Relaxed structures from a DFT study of Pd on Ti's site in BaTiO3 (R3m)

They can include metastable forms and reference structures, such as a clean host or a free molecule. Learned potentials proposed many of the starting structures, and made any amorphous part.

A periodic cell (Ba12O36PdTi11, charge -2, atomic moments summing to 2 μB), relaxed in r2SCAN with forces of up to 0.13 eV/Å left:
60
Lattice="-5.6797 6.5584 -4.6628 2.8399 8.198 4.6628 5.6797 6.5584 -4.6628" pbc="T T T"
Ba -0.005 13.128 -9.275
Ba -0.005 9.875 -6.961
O 1.549 12.216 -7.033
O -2.851 9.792 -6.924
O 2.856 9.788 -6.922
O 1.457 17.252 -6.937
Pd 0 13.112 -5.786
Ba -2.813 11.485 -4.665
O -2.821 6.533 -4.607
Ba -0.002 6.546 -4.644
O 2.823 6.527 -4.608
O -1.411 8.996 -4.555
O 1.424 8.99 -4.568
O 4.263 9.06 -4.616
Ba 2.822 11.497 -4.646
O 4.255 13.98 -4.567
O 2.854 16.415 -4.561
O 1.397 18.835 -4.617
O 0.011 11.34 -4.491
O 1.518 14.014 -4.492
Ti -0.002 9.781 -3.51
Ti 5.667 9.811 -3.518
Ti 2.87 14.791 -3.531
O 4.136 5.654 -2.375
O 5.679 8.347 -2.376
Ba 0.002 3.285 -2.325
O -1.38 5.752 -2.256
O 1.381 5.756 -2.257
Ba -2.863 8.178 -2.304
Ba 2.871 8.186 -2.298
O 4.241 10.698 -2.276
Ba 0.007 13.119 -2.329
Ba 5.673 13.115 -2.312
O 0.009 8.175 -2.229
O -1.448 10.645 -2.239
O 1.454 10.643 -2.235
O -2.844 13.098 -2.214
O 2.853 13.113 -2.233
O -1.41 15.594 -2.209
O 1.414 15.621 -2.229
O 4.284 15.608 -2.235
Ti -0.004 6.51 -1.201
Ti -2.845 11.477 -1.223
Ti 2.829 11.514 -1.187
Ti -0.008 16.399 -1.22
Ti 5.682 16.411 -1.203
Ba 5.67 9.825 0.005
Ba 0.009 9.85 0.007
O -1.384 12.294 0.045
O 1.441 12.287 0.049
O 1.417 2.508 0.053
O 0.001 4.964 0.052
O 1.426 7.401 0.104
O 2.832 9.822 0.103
O 4.254 12.272 0.063
O 4.165 7.435 0.18
Ti 2.805 8.214 1.133
Ti -0.045 13.14 1.116
Ti 5.717 13.127 1.115
O 1.401 9.021 2.441

A periodic cell (Ba12O36PdTi11), relaxed in r2SCAN with forces of up to 0.21 eV/Å left:
60
Lattice="-5.6797 6.5584 -4.6628 2.8399 8.198 4.6628 5.6797 6.5584 -4.6628" pbc="T T T"
Ba -0.003 13.1 -9.267
Ba -0.002 9.853 -6.972
O -1.412 12.283 -6.951
O -2.841 9.805 -6.907
O 2.843 9.778 -6.901
O 1.425 12.269 -6.944
O 0.002 14.761 -6.949
O 1.445 17.221 -6.913
Pd 0.007 13.108 -5.773
Ba -2.82 11.463 -4.659
Ba 2.824 11.463 -4.655
Ba 0 16.378 -4.66
O -2.831 6.526 -4.577
O 2.832 6.528 -4.592
O -1.393 9.01 -4.567
O 1.401 9.001 -4.584
O 4.276 9.024 -4.597
O 0.003 11.442 -4.577
O 1.44 13.941 -4.575
O -1.438 13.95 -4.585
O 4.236 13.95 -4.566
O 2.841 16.364 -4.567
O 1.395 18.847 -4.591
Ti 5.689 9.796 -3.554
Ti -0.005 9.752 -3.529
Ti 2.872 14.769 -3.541
Ba -2.865 8.167 -2.311
O 0.002 8.197 -2.263
Ba 2.866 8.162 -2.311
Ba 0 13.096 -2.321
Ba 5.676 13.091 -2.316
O 4.269 15.562 -2.262
O -1.386 5.75 -2.23
O 1.387 5.756 -2.232
O -1.445 10.658 -2.248
O 1.446 10.654 -2.238
O 4.232 10.666 -2.247
O -2.835 13.088 -2.242
O 2.836 13.079 -2.232
O -1.396 15.574 -2.233
O 1.397 15.582 -2.244
Ti -0.002 6.501 -1.215
Ti 2.835 11.45 -1.243
Ti -2.839 11.462 -1.243
Ti -0.003 16.372 -1.242
Ti 5.68 16.385 -1.212
Ba 0.001 9.828 0.009
Ba 2.841 14.72 0.01
O 1.398 2.48 0.074
O -0.003 4.897 0.085
O 1.444 7.388 0.1
O 2.843 9.809 0.101
O -1.394 12.289 0.076
O 1.381 12.302 0.099
O 4.298 12.304 0.1
Ti 2.801 8.192 1.128
Ti -0.025 13.108 1.098
Ti 5.701 13.089 1.103
Ba 2.837 11.462 2.338
O 1.41 9.003 2.4

A periodic cell (Ba12O36PdTi11, charge +2), relaxed in r2SCAN with forces of up to 0.28 eV/Å left:
60
Lattice="-5.6797 6.5584 -4.6628 2.8399 8.198 4.6628 5.6797 6.5584 -4.6628" pbc="T T T"
Ba -0.004 13.119 -9.305
Ba -0.034 9.877 -6.978
O -1.367 12.334 -7.038
O 1.511 12.293 -7.025
O -2.832 9.811 -6.933
O 2.847 9.803 -6.894
O 1.469 17.252 -6.929
Pd 0.111 13.182 -5.962
Ti 2.704 8.294 -5.785
O 1.492 13.991 -4.654
Ba -0.012 6.541 -4.646
O -2.787 6.558 -4.586
O 2.805 6.559 -4.592
O 4.251 9.044 -4.599
O -1.342 9.106 -4.568
O 1.405 9.108 -4.601
Ba 2.824 11.512 -4.636
O 4.269 13.981 -4.564
O 2.864 16.409 -4.568
O 1.403 18.856 -4.617
O -0.417 12.008 -4.477
O -1.166 13.305 -4.466
Ti 5.637 9.769 -3.564
Ti 2.879 14.82 -3.57
Ti -0.067 9.668 -3.307
O 5.72 8.281 -2.368
Ba -2.838 8.198 -2.334
O 0.013 8.207 -2.26
Ba 2.849 8.164 -2.27
O -1.397 10.656 -2.254
O 1.421 10.671 -2.289
O 4.237 10.669 -2.271
Ba 5.645 13.113 -2.293
O -1.371 15.544 -2.282
O 1.418 15.606 -2.266
O -1.37 5.761 -2.229
O 1.392 5.76 -2.24
O -2.807 13.109 -2.244
O 2.852 13.066 -2.235
O 4.26 15.607 -2.245
Ba 0.079 13.15 -2.15
Ti -0.012 16.378 -1.264
Ti -0.011 6.431 -1.151
Ti -2.867 11.502 -1.241
Ti 2.847 11.474 -1.245
O 1.375 2.478 0.03
Ba 2.719 4.819 -0.008
Ba 5.686 9.853 0.008
O -0.043 4.932 0.055
O 1.498 7.352 0.108
O 2.929 9.683 0.083
Ba -0.008 9.857 0.055
O -1.365 12.312 0.078
O 1.437 12.271 0.101
O 4.296 12.302 0.078
Ti -0.007 13.124 1.113
Ti 5.68 13.122 1.083
Ti 2.641 8.252 1.3
Ba 2.841 11.466 2.322
O 1.415 9.012 2.39

A periodic cell (Ba12O36PdTi11, charge -4), relaxed in r2SCAN with forces of up to 0.24 eV/Å left:
60
Lattice="-5.6797 6.5584 -4.6628 2.8399 8.198 4.6628 5.6797 6.5584 -4.6628" pbc="T T T"
Ba 0.004 13.132 -9.271
Ba 0.001 9.899 -6.961
O 1.634 12.134 -7.019
Pd 0.009 13.149 -5.974
Ba -2.779 11.501 -4.675
Ba 2.783 11.516 -4.668
Ba -0.009 16.341 -4.678
O -2.832 6.539 -4.632
O 2.828 6.521 -4.628
O -1.426 8.979 -4.566
O 1.425 8.974 -4.579
O 4.251 9.065 -4.646
O 4.256 13.97 -4.596
O 2.844 16.422 -4.579
O 1.397 18.815 -4.629
O -0.001 11.316 -4.427
O 1.508 14.013 -4.413
Ti 0.014 9.781 -3.514
Ti 5.671 9.854 -3.547
Ti 2.881 14.791 -3.54
O 4.054 5.587 -2.36
O 5.678 8.459 -2.398
Ba 0.005 13.112 -2.369
O -1.374 5.741 -2.298
O 1.377 5.745 -2.293
Ba -2.897 8.17 -2.311
Ba 2.903 8.174 -2.303
O -4.231 10.721 -2.305
O 4.241 10.721 -2.322
Ba 5.676 13.118 -2.32
O -0.026 17.971 -2.289
O 5.711 17.96 -2.298
O 0.004 8.158 -2.229
O -1.467 10.614 -2.231
O 1.452 10.601 -2.241
O -2.859 13.104 -2.204
O 2.86 13.115 -2.243
O -1.431 15.602 -2.205
O 1.417 15.639 -2.225
O 4.275 15.602 -2.235
Ti 0.001 6.519 -1.215
Ti -2.845 11.477 -1.221
Ti 2.848 11.508 -1.192
Ti -0.004 16.405 -1.22
Ti 5.682 16.416 -1.209
O 1.427 2.52 0.029
O -0.003 4.985 0.014
Ba 0.008 9.848 -0.005
O 4.226 12.24 0.036
O -1.401 12.281 0.02
O 1.457 12.265 0.021
Ba 2.841 14.743 0.002
O 1.412 7.394 0.076
O 2.834 9.821 0.071
O 4.156 7.42 0.262
Ti 2.798 8.218 1.13
Ti -0.02 13.128 1.085
Ti 5.699 13.117 1.096
Ba 2.849 11.485 2.318
O 1.404 9.006 2.453

A periodic cell (Ba12O36PdTi11, charge -3, atomic moments summing to 1.1 μB), relaxed in r2SCAN with forces of up to 0.16 eV/Å left:
60
Lattice="-5.6797 6.5584 -4.6628 2.8399 8.198 4.6628 5.6797 6.5584 -4.6628" pbc="T T T"
Ba 0.004 13.123 -9.263
Ba 0.004 9.895 -6.96
O 1.647 12.172 -7.025
O -2.86 9.785 -6.931
O 2.875 9.767 -6.942
O 1.449 17.244 -6.934
Pd 0.002 13.107 -5.84
Ba -2.802 11.504 -4.672
Ba 2.812 11.51 -4.659
Ba -0.015 16.352 -4.655
O -2.812 6.536 -4.622
O 2.82 6.52 -4.618
Ba 0.005 6.557 -4.644
O 1.427 8.996 -4.563
O 4.258 9.062 -4.617
O 4.258 13.978 -4.58
O 2.863 16.424 -4.568
O 1.395 18.822 -4.616
O -1.415 9.006 -4.549
O 0.008 11.341 -4.505
O 1.513 14.05 -4.426
Ti 0.01 9.8 -3.509
Ti 5.665 9.814 -3.515
Ti 2.886 14.796 -3.531
O 4.067 5.636 -2.373
O 5.675 8.342 -2.394
Ba 0.005 13.129 -2.351
Ba 0.009 3.29 -2.324
O -1.36 5.747 -2.276
O 1.375 5.751 -2.268
Ba -2.87 8.163 -2.303
Ba 2.878 8.174 -2.29
O 4.25 10.688 -2.284
Ba 5.67 13.109 -2.314
O 0.008 8.177 -2.234
O -1.45 10.648 -2.244
O 1.446 10.642 -2.245
O -2.874 13.092 -2.198
O 2.868 13.11 -2.234
O -1.426 15.612 -2.178
O 1.422 15.646 -2.211
O 4.277 15.614 -2.226
Ti 0 6.513 -1.206
Ti -2.846 11.476 -1.217
Ti 2.843 11.515 -1.182
Ti -0.007 16.406 -1.212
Ti 5.678 16.413 -1.201
O -0.002 4.965 0.046
Ba 0.005 9.849 -0.002
O -1.391 12.29 0.029
O 1.462 12.275 0.034
O 1.426 2.519 0.063
O 1.407 7.399 0.095
O 2.817 9.829 0.093
O 4.236 12.254 0.053
O 4.148 7.458 0.288
Ti 2.775 8.226 1.143
Ti -0.023 13.131 1.09
Ti 5.708 13.12 1.108
O 1.4 9.016 2.474

A periodic cell (Ba12O36PdTi11, charge -1, atomic moments summing to 1 μB), relaxed in r2SCAN with forces of up to 0.17 eV/Å left:
60
Lattice="-5.6797 6.5584 -4.6628 2.8399 8.198 4.6628 5.6797 6.5584 -4.6628" pbc="T T T"
Ba -0.006 13.121 -9.273
Ba -0.005 9.871 -6.966
O -1.425 12.288 -6.966
O 1.461 12.262 -6.973
O -2.828 9.815 -6.917
O 2.836 9.791 -6.91
O 1.457 17.269 -6.932
Pd 0.01 13.121 -5.772
Ba -2.813 11.479 -4.657
O -2.837 6.532 -4.589
Ba -0.002 6.537 -4.645
O 2.843 6.536 -4.594
O -1.407 8.985 -4.561
O 1.421 8.975 -4.578
O 4.266 9.06 -4.63
Ba 2.821 11.483 -4.644
O 1.446 13.959 -4.569
O 4.226 13.968 -4.567
O 2.83 16.385 -4.562
O 1.404 18.857 -4.596
O 0.009 11.339 -4.475
Ti -0.004 9.761 -3.517
Ti 5.678 9.805 -3.537
Ti 2.859 14.785 -3.534
O 5.682 8.364 -2.371
Ba -0.004 3.282 -2.325
Ba -2.865 8.184 -2.308
Ba 2.869 8.18 -2.304
O 4.229 10.713 -2.265
Ba 0 13.107 -2.318
Ba 5.673 13.119 -2.319
O 4.263 15.579 -2.261
O -1.392 5.753 -2.248
O 1.403 5.759 -2.249
O 0.006 8.177 -2.227
O -1.453 10.644 -2.225
O 1.459 10.644 -2.216
O -2.821 13.108 -2.233
O 2.825 13.104 -2.232
O -1.396 15.591 -2.231
O 1.399 15.595 -2.246
Ti 0.002 6.5 -1.202
Ti -2.841 11.482 -1.232
Ti 2.821 11.484 -1.217
Ti -0.006 16.404 -1.228
Ti 5.676 16.414 -1.206
O 1.415 2.512 0.038
Ba 0.001 9.837 0.019
Ba 5.677 9.838 -0.001
O 0 4.972 0.05
O 1.454 7.405 0.101
O 4.23 7.412 0.1
O 2.854 9.826 0.106
O -1.391 12.297 0.07
O 1.401 12.302 0.083
O 4.304 12.314 0.093
Ti 2.818 8.209 1.13
Ti -0.045 13.144 1.119
Ti 5.709 13.125 1.115
O 1.409 9.018 2.41

A periodic cell (Ba12O36PdTi11, charge +1, atomic moments summing to 0.9 μB), relaxed in r2SCAN with forces of up to 0.23 eV/Å left:
60
Lattice="-5.6797 6.5584 -4.6628 2.8399 8.198 4.6628 5.6797 6.5584 -4.6628" pbc="T T T"
Ba -0.006 13.088 -9.281
Ba -0.007 9.851 -6.976
O -1.426 12.281 -6.962
O -2.854 9.806 -6.907
O 2.839 9.792 -6.898
O 1.405 12.28 -6.947
O -0.003 14.743 -6.919
O 1.437 17.218 -6.919
Pd -0.004 13.095 -5.793
Ba -2.821 11.467 -4.674
Ba 2.812 11.47 -4.663
O -2.836 6.527 -4.576
O 2.822 6.538 -4.594
O -1.4 9.021 -4.569
O 1.388 9.025 -4.583
O 4.276 9.024 -4.588
O -0.012 11.488 -4.606
O -1.44 13.945 -4.582
O 1.441 13.937 -4.577
O 4.237 13.952 -4.573
Ba -0.002 16.38 -4.641
O 2.842 16.366 -4.572
Ti 5.683 9.842 -3.574
Ti -0.02 9.701 -3.48
Ti 2.884 14.768 -3.537
Ba -2.863 8.159 -2.306
O -0.005 8.207 -2.272
Ba 2.859 8.151 -2.311
O -1.439 10.662 -2.266
O 1.435 10.652 -2.252
O 4.238 10.655 -2.257
Ba 0.003 13.11 -2.317
Ba 5.674 13.107 -2.308
O 4.26 15.569 -2.263
O -1.392 5.747 -2.237
O 1.37 5.756 -2.241
O -2.84 13.081 -2.243
O 2.839 13.072 -2.24
O -1.403 15.572 -2.233
O 1.393 15.584 -2.248
Ti 2.834 11.441 -1.257
Ti -0.011 6.48 -1.213
Ti -2.845 11.461 -1.241
Ti -0.001 16.355 -1.242
Ti 5.682 16.381 -1.206
Ba -0.002 9.831 0.021
Ba 2.838 14.722 -0.002
O 1.38 2.475 0.096
O -0.009 4.908 0.074
O 1.436 7.385 0.092
O 2.838 9.802 0.088
O -1.394 12.286 0.072
O 1.383 12.301 0.092
O 4.286 12.299 0.09
O 7.067 12.289 0.069
Ti 2.795 8.196 1.121
Ti -0.006 13.083 1.083
Ti 5.683 13.076 1.093
Ba 2.84 11.447 2.328
O 1.404 9.009 2.402

A periodic cell (Ba12O36PdTi11, charge +2), relaxed in r2SCAN with forces of up to 0.22 eV/Å left:
60
Lattice="-5.6797 6.5584 -4.6628 2.8399 8.198 4.6628 5.6797 6.5584 -4.6628" pbc="T T T"
Ba -0.026 13.079 -9.277
Ba -0.005 9.862 -6.964
O -1.408 12.283 -6.959
O 0.039 14.769 -6.975
O -2.828 9.782 -6.923
O 2.854 9.783 -6.901
O 1.451 12.26 -6.939
O 1.399 17.204 -6.906
Pd -0.001 13.107 -5.79
Ba -2.807 11.452 -4.685
Ba 2.831 11.455 -4.668
O -2.836 6.508 -4.581
O 2.866 6.546 -4.623
Ba 0.011 6.596 -4.623
O -4.245 9.007 -4.633
O -1.402 9.016 -4.575
O 1.408 9.025 -4.583
O 4.289 9.036 -4.561
O -0.012 11.446 -4.596
O -1.432 13.938 -4.592
O 1.472 13.948 -4.574
O 4.257 13.968 -4.573
Ba 0.086 16.337 -4.587
O 2.866 16.4 -4.605
O 1.396 18.845 -4.614
Ti 5.809 9.704 -3.614
Ti -0.008 9.786 -3.546
Ti 2.901 14.735 -3.544
Ba -2.819 8.145 -2.313
Ba 2.837 8.082 -2.335
O 0.011 8.205 -2.258
O -1.494 10.674 -2.25
O 1.343 10.773 -2.273
Ba -0.073 13.134 -2.345
O 2.876 13.131 -2.307
Ba 5.665 13.081 -2.287
O -1.405 15.584 -2.292
O 4.29 15.576 -2.276
O -1.379 5.745 -2.22
O 1.381 5.736 -2.2
O 1.427 15.57 -2.241
O 3.911 10.35 -1.603
Ti 0.029 16.367 -1.272
Ti -0.005 6.517 -1.22
Ti -2.863 11.345 -1.175
Ti 2.556 11.693 -1.2
Ti 5.677 16.401 -1.215
O 3.128 9.975 -0.349
Ba -0.007 9.813 0.012
O 1.467 7.43 0.095
O -1.399 12.3 0.073
O 1.388 12.297 0.099
O 4.271 12.41 0.109
O -0.039 4.872 0.176
Ti 5.677 13.088 1.067
Ti -0.113 13.152 1.138
Ti 2.814 8.007 1.263
O 1.471 9.051 2.32
Ba 2.852 11.476 2.323
O 2.818 6.561 2.375

A periodic cell (Ba12O36PdTi11, charge +2), relaxed in r2SCAN with forces of up to 0.32 eV/Å left:
60
Lattice="-5.6797 6.5584 -4.6628 2.8399 8.198 4.6628 5.6797 6.5584 -4.6628" pbc="T T T"
Ba -0.021 9.873 -6.968
O 0.02 14.786 -6.952
O -2.824 9.81 -6.903
O 2.832 9.811 -6.919
O 1.412 12.328 -6.943
Ti 2.788 8.268 -5.867
Pd -0.046 13.116 -5.736
Ba -0.004 6.57 -4.658
O 4.321 9.054 -4.676
O 2.825 6.511 -4.595
O -2.838 6.551 -4.556
O -4.218 9.03 -4.636
O -1.38 9.045 -4.56
O 1.429 9.022 -4.615
O -0.003 11.474 -4.592
Ba 2.776 11.508 -4.642
O 4.238 13.961 -4.588
O 2.848 16.36 -4.564
O 1.403 18.861 -4.605
O 1.427 13.944 -4.548
Ba 0.073 16.414 -4.493
Ti 5.782 9.864 -3.766
Ti -2.992 5.009 -3.499
Ti -0.055 9.782 -3.5
Ti 2.881 14.79 -3.534
O 4.231 5.742 -2.301
Ba 2.708 8.087 -2.333
Ba -2.845 8.22 -2.292
O -0.031 8.219 -2.284
O 1.537 10.646 -2.25
O -4.197 10.698 -2.314
O -1.397 10.682 -2.262
Ba -0.035 13.143 -2.315
Ba 5.679 13.156 -2.301
O 4.272 15.578 -2.27
O 1.325 5.726 -2.24
O -1.421 5.764 -2.231
O 2.927 12.988 -2.244
O -2.831 13.101 -2.247
O -1.379 15.597 -2.235
O 1.434 15.562 -2.215
O 4.832 9.431 -2.109
Ti -2.877 11.5 -1.272
Ti -0.06 6.539 -1.236
Ti 0.003 16.374 -1.237
Ti 2.626 11.576 -1.022
Ba 2.876 4.966 -0.024
Ba -0.049 9.849 0.022
O 4.294 12.251 0.036
Ba 8.478 14.754 -0.007
O -0.059 4.949 0.117
O 1.431 7.412 0.076
O 4.234 7.403 0.081
O 2.853 9.853 0.066
O -1.397 12.335 0.093
O 1.388 12.324 0.065
Ti 2.756 8.248 1.112
Ti 5.693 13.098 1.083
Ba 2.828 11.481 2.301
O 1.424 9.007 2.355

A periodic cell (Ba26O78PdTi25, charge -2, atomic moments summing to 2 μB), relaxed in r2SCAN:
130
Lattice="-2.8399 11.4772 -4.6628 -8.5196 -1.6396 -9.3255 -5.6797 6.5584 9.3255" pbc="T T T"
Ba -11.352 9.833 -13.941
O -9.8 8.939 -11.705
O -9.927 4.11 -11.578
Pd -11.36 9.835 -10.466
O -8.512 3.298 -9.271
Ba -8.542 8.202 -9.34
O -9.959 5.724 -9.236
O -11.368 8.074 -9.161
O -12.893 10.713 -9.17
O -9.832 10.723 -9.172
O -7.086 10.679 -9.238
O -14.225 13.115 -9.236
Ti -8.513 1.589 -8.23
Ti -11.349 6.512 -8.211
Ti -8.486 11.507 -8.216
O -8.517 0.156 -7.042
Ba -8.517 4.913 -7
Ba -11.35 9.838 -7.008
Ba -5.676 9.836 -6.993
O -9.976 2.499 -6.916
O -7.06 2.504 -6.921
O -11.373 4.887 -6.884
O -5.672 4.903 -6.904
O -9.91 7.372 -6.889
O -7.116 7.382 -6.92
O -8.502 9.811 -6.904
O -12.765 12.315 -6.902
O -9.946 12.321 -6.89
Ti -11.356 3.253 -5.902
Ti -5.679 3.271 -5.91
Ti -8.484 8.214 -5.899
Ti -11.389 13.129 -5.895
Ba -8.516 1.611 -4.67
Ba -11.348 6.556 -4.663
Ba -5.68 6.561 -4.665
Ba -14.195 11.485 -4.654
Ba -8.517 11.473 -4.666
O -5.656 1.646 -4.581
O -9.912 4.095 -4.57
O -7.116 4.1 -4.577
O -4.23 4.125 -4.575
O -8.512 6.511 -4.57
O -12.761 9.025 -4.578
O -9.969 9.025 -4.58
O -7.122 8.992 -4.604
O -4.289 9.001 -4.622
O -11.353 11.435 -4.58
O -5.705 11.452 -4.621
O -15.585 13.923 -4.622
O -12.744 13.922 -4.603
O -9.902 13.949 -4.563
Ti -8.514 4.908 -3.579
Ti -2.835 4.923 -3.577
Ti -11.359 9.83 -3.578
Ti -5.637 9.86 -3.571
Ti -14.239 14.764 -3.558
O -4.398 10.571 -2.379
Ba -11.356 3.28 -2.32
O -8.513 3.252 -2.253
Ba -5.679 3.277 -2.329
O -2.846 3.256 -2.252
O -9.951 5.751 -2.256
O -5.7 8.135 -2.252
Ba -14.193 8.197 -2.327
O -11.344 8.165 -2.257
Ba -8.513 8.192 -2.344
Ba -2.83 8.23 -2.319
O -12.795 10.651 -2.253
O -7.163 10.661 -2.255
O -14.174 13.06 -2.256
Ba -11.37 13.113 -2.338
Ba -5.647 13.091 -2.327
O -12.716 15.588 -2.255
O -4.229 0.846 -2.246
O -12.756 5.748 -2.238
O -7.075 5.729 -2.235
O -4.275 5.748 -2.238
O -9.932 10.667 -2.241
O -8.52 13.088 -2.238
Ti -2.819 1.642 -1.24
Ti -11.36 6.545 -1.245
Ti -5.666 6.555 -1.247
Ti -14.201 11.439 -1.231
Ti -8.521 11.475 -1.25
O -1.412 2.489 0.041
O -11.325 4.895 0.041
Ba -8.522 4.908 -0.002
Ba -2.83 4.908 0
O -12.779 7.407 0.041
Ba -11.367 9.831 -0.006
Ba -5.658 9.842 -0.016
Ba -8.532 14.755 -0.002
O -4.271 2.467 0.102
O -5.679 4.88 0.097
O -9.915 7.389 0.096
O -7.123 7.391 0.092
O -4.254 7.354 0.095
O -8.518 9.809 0.09
O -12.757 12.317 0.085
O -9.976 12.304 0.087
O -7.115 12.308 0.087
O -11.363 14.735 0.087
Ti -5.676 3.273 1.088
Ti -8.519 8.194 1.081
Ti -11.366 13.114 1.082
Ti -5.724 13.132 1.105
Ba -11.388 6.534 2.338
Ba -5.682 6.552 2.333
Ba -8.528 11.474 2.331
O -7.107 4.116 2.431
O -4.236 4.102 2.429
O -8.518 6.537 2.42
O -9.958 9.029 2.418
O -7.08 9.03 2.423
O -4.298 9.018 2.441
O -5.698 11.451 2.435
O -9.913 13.945 2.404
O -7.135 13.942 2.418
O -8.519 16.376 2.426
Ti -8.527 4.92 3.417
Ti -5.677 9.839 3.415
Ti -8.529 14.765 3.423
Ba -8.514 8.202 4.66
O -7.064 5.756 4.76
O -4.285 5.759 4.762
O -5.685 8.176 4.763
O -7.125 10.671 4.758
O -8.521 13.099 4.757
Ti -5.674 6.559 5.749
O -7.115 7.39 7.09

A periodic cell (Ba26O78PdTi25), relaxed in r2SCAN with forces of up to 0.10 eV/Å left:
130
Lattice="-2.8399 11.4772 -4.6628 -8.5196 -1.6396 -9.3255 -5.6797 6.5584 9.3255" pbc="T T T"
Ba -11.354 9.837 -13.936
O -9.914 4.113 -11.556
O -9.933 9.018 -11.596
Pd -11.359 9.838 -10.437
Ba -8.524 8.205 -9.325
O -8.52 3.237 -9.221
O -9.96 5.747 -9.219
O -11.359 8.167 -9.227
O -12.808 10.678 -9.229
O -9.91 10.676 -9.231
O -7.118 10.676 -9.224
O -14.203 13.1 -9.228
Ti -8.517 1.622 -8.233
Ti -11.358 6.52 -8.217
Ti -8.482 11.495 -8.217
Ba -8.511 4.915 -6.99
Ba -11.354 9.84 -6.98
Ba -5.67 9.834 -6.989
O -8.52 0.01 -6.931
O -9.969 2.484 -6.896
O -7.072 2.479 -6.897
O -11.359 4.911 -6.91
O -5.677 4.894 -6.895
O -12.795 7.395 -6.895
O -9.912 7.394 -6.894
O -7.117 7.394 -6.892
O -8.517 9.815 -6.895
O -12.754 12.313 -6.896
O -9.961 12.312 -6.895
Ti -11.359 3.271 -5.907
Ti -5.675 3.277 -5.91
Ti -8.512 8.199 -5.912
Ti -11.355 13.12 -5.912
Ba -8.517 1.634 -4.661
Ba -11.354 6.562 -4.656
Ba -5.675 6.559 -4.661
Ba -14.19 11.479 -4.654
Ba -8.517 11.473 -4.657
O -5.675 1.615 -4.561
O -9.915 4.118 -4.571
O -7.12 4.111 -4.565
O -4.231 4.12 -4.563
O -8.512 6.536 -4.566
O -12.75 9.034 -4.567
O -9.958 9.034 -4.564
O -7.061 9.037 -4.56
O -4.279 9.022 -4.583
O -11.358 11.456 -4.565
O -5.692 11.454 -4.584
O -15.586 13.938 -4.583
O -12.809 13.959 -4.558
O -9.917 13.951 -4.563
Ti -8.515 4.919 -3.581
Ti -2.833 4.926 -3.579
Ti -11.356 9.836 -3.575
Ti -5.665 9.843 -3.57
Ti -14.206 14.764 -3.572
O -4.255 0.824 -2.257
Ba -11.351 3.287 -2.324
Ba -5.677 3.284 -2.326
Ba -14.196 8.201 -2.327
Ba -8.516 8.197 -2.329
Ba -2.836 8.227 -2.317
O -4.266 10.657 -2.272
Ba -11.36 13.115 -2.329
Ba -5.657 13.102 -2.321
O -2.845 3.247 -2.237
O -8.518 3.257 -2.232
O -12.754 5.755 -2.234
O -9.958 5.758 -2.239
O -7.071 5.751 -2.234
O -4.279 5.753 -2.234
O -11.354 8.175 -2.24
O -5.681 8.168 -2.235
O -12.802 10.668 -2.229
O -9.916 10.673 -2.233
O -7.131 10.671 -2.234
O -14.192 13.085 -2.232
O -8.521 13.093 -2.232
O -12.746 15.592 -2.234
Ti -2.827 1.637 -1.243
Ti -11.36 6.556 -1.245
Ti -5.674 6.557 -1.25
Ti -14.198 11.477 -1.248
Ti -8.521 11.475 -1.246
Ba -8.515 4.92 0.001
Ba -2.836 4.911 -0.002
Ba -11.36 9.836 0.001
Ba -5.673 9.841 0.001
Ba -8.527 14.761 0.001
O -4.285 2.467 0.096
O -1.408 2.476 0.079
O -11.344 4.898 0.085
O -5.675 4.892 0.099
O -12.796 7.4 0.085
O -9.913 7.395 0.099
O -7.121 7.394 0.099
O -4.235 7.39 0.106
O -8.519 9.815 0.098
O -12.757 12.31 0.099
O -9.965 12.311 0.098
O -7.076 12.317 0.103
O -11.36 14.731 0.096
Ti -5.676 3.276 1.082
Ti -8.521 8.197 1.084
Ti -11.359 13.115 1.082
Ti -5.711 13.136 1.109
Ba -11.378 6.546 2.343
Ba -5.683 6.56 2.34
Ba -8.522 11.476 2.338
O -7.119 4.115 2.431
O -4.233 4.121 2.431
O -8.516 6.536 2.431
O -9.959 9.034 2.43
O -7.071 9.037 2.433
O -5.675 11.46 2.428
O -9.903 13.95 2.424
O -7.105 13.942 2.408
O -8.509 16.368 2.428
Ti -8.515 4.92 3.413
Ti -5.674 9.841 3.414
Ti -8.518 14.766 3.42
Ba -8.511 8.208 4.666
O -7.07 5.758 4.766
O -4.277 5.759 4.76
O -5.676 8.178 4.762
O -7.116 10.677 4.76
O -8.51 13.097 4.757
Ti -5.672 6.562 5.75
O -7.126 7.39 7.093
